Calculated properties

[rSCAN] MgMoN₂ [P3m1], ordered P3m1 structure with 25% unlike-atom pairs: density of states within about 0.4 eV of the Fermi level = 0.283 states/eV per atom
[AM05] IrNi₃Ag₆Al₂ [P3m1]: density of states within about 0.4 eV of the Fermi level = 0.629 states/eV per atom
[HSEsol] mu-W₆Fe₇: density of states within about 0.4 eV of the Fermi level = 0.506 states/eV per atom, spin polarisation near the Fermi level = 0.58 %, largest spin moment on one atom = 2.984 μB
[SOGGA] Sn3As2Se6 [P-31m]: density of states within about 0.4 eV of the Fermi level = 0.220 states/eV per atom
[OFR2] MoRu₅CoAl₅ [I4̄m2]: density of states within about 0.4 eV of the Fermi level = 0.475 states/eV per atom
[DFT-PBEsol] Sr₂Mn₃Sb₂O₂ [I4/mmm], FM state: density of states within about 0.4 eV of the Fermi level = 0.483 states/eV per atom, spin polarisation near the Fermi level = -6.66 %, largest spin moment on one atom = 3.761 μB [measured: Sr2Mn3Sb2O2 (I4/mmm): ordered moment 3.4 μB (for Mn, 4 K, neutron powder diffraction)]
[optB88-vdW] TaW₃Se₈ [Pmm2], ε_biax = -0.8% in the (010) plane (remark: doubtful: the average over energy may be far from the value at the Fermi level itself, and can even change the other way): density of states within about 0.4 eV of the Fermi level = 0.284 states/eV per atom
[DFT-r2SCAN] Nb₂FeNi₉ [P4/mmm], fixed Zr₂FeNi₉ cell: density of states within about 0.4 eV of the Fermi level = 1.090 states/eV per atom, spin polarisation near the Fermi level = -15.45 %, largest spin moment on one atom = 3.363 μB